DFT results

1. GaBr2 (gallium(II) bromide) (C2/m), pressurized to 1.5 GPa: r2SCAN+rVV10 theoretical E_g (direct) 2.803 eV
2. Sn3Ge3Cl16 (P1), +3% [100] uniaxial strain: rev-vdW-DF2 theoretical bandgap 1.53 eV
3. Ca2ZnSb2 (C2/m), +2% biaxial strain in the (010) plane: r²SCAN (remark: doubtful: the gap is so narrow that the bands may be crossed or inverted) theoretical E_g (direct) 0.206 eV
4. SnNa2MgS4 (P-42m): PET-OMAD-S (machine-learned potential) lowest zone-centre optic mode frequency (negative when imaginary) 75.42 1/cm
5. WC (P63/mmc), on the lattice of WN: PBEsol theoretical bandgap 0.00 eV; vs expt.: unstrained WC (P-6m2): band gap 0 eV (a metal, no gap)
6. NiPt2Co3Pd2 (I-4m2): PET-OMat-S (machine-learned potential) lowest zone-centre optic mode frequency (negative when imaginary) 88.68 1/cm
7. scheelite-type calcium molybdate (I4_1/a), pressurized to 6 GPa: HSE06 theoretical E_g (direct) 5.008 eV; vs expt.: CaMoO4 (I41/a) at ambient pressure: band gap 3.87 eV (powder, optical band gap)
8. Sc2SrS3O (Cmc2_1), biaxially strained by +2.25% in the (001) plane: DD-RSH-CAM theoretical bandgap 2.64 eV